Calculated properties

compound, symmetry, case, expt., theory, volume [Å3/atom]
CaMnF6, R-3, -3% uniaxial strain along [0001], -, HISS, 16
Cs2VI3F, "Immm, No. 71", -, -, PET-OMat-S (machine-learned potential), 39
Ag4SnBi, "F-43m, No. 216", -, -, hybrid DFT (HSE06), 21
ordered GaAs0.5Sb0.5, "I-42d, No. 122", -, -, MACE-MPA-0 (machine-learned potential), 27
RuPt, "P4/mmm, No. 123", -, -, PET-OMat-S (machine-learned potential), 15
Ta4Mo, "C2/m, No. 12", -, -, DFT (PBEsol), 17
CaY2Te3, "P-3m1, No. 164", -, -, DFT-LDA, 28
GeSiCSn, Cc, at 10 GPa, -, SG4, 16
GeIBr2, C2/m, at 2 GPa, -, HSE06+D3, 34
ordered HgS0.25Se0.5Te0.25, "Pmm2, No. 25", -, -, DFT-LDA, 29
ordered Sc0.5In0.5N, "I41/amd, No. 141", -, -, PET-MAD-S 1.6+D3(BJ) (machine-learned potential), 12
vanadium monophosphide (VP), "I41md, No. 109", -, VP (P63/mmc): volume 13.62 Å³/atom (diffraction), DFT (r2SCAN), 13
SrBi2S6, "P-31m, No. 162", -, -, DFT (PBEsol), 27
InAl3Ga2N6, "Cm, No. 8", -, -, DFT-LDA, 11
In3NAs2, "P3m1, No. 156", (10-10) in-plane biaxial strain of -1%, -, DFT (r2SCAN), 24
CeMnGe, "P4/nmm, No. 129", -, -, DFT (r2SCAN), 19